{"compound": "magnesium fluorosilicate (MgSiF₆)", "space_group": "Fm3̄m", "method": "DFT (r2SCAN)", "cell volume per atom [A^3/atom]": 12.2}
{"compound": "MgH2SO4F2", "space_group": "Pnma", "method": "HSE06+D3", "cell volume per atom [A^3/atom]": 11.6}
{"compound": "HfTaW4", "space_group": "F-43m", "method": "DFT (r2SCAN)", "cell volume per atom [A^3/atom]": 17.7}
{"compound": "trinickel disulfide (Ni₃S₂)", "space_group": "Cmcm", "measured": "Ni3S2 (R32): volume 13.60 Å³/atom (diffraction)", "method": "DFT (r2SCAN)", "cell volume per atom [A^3/atom]": 12.2}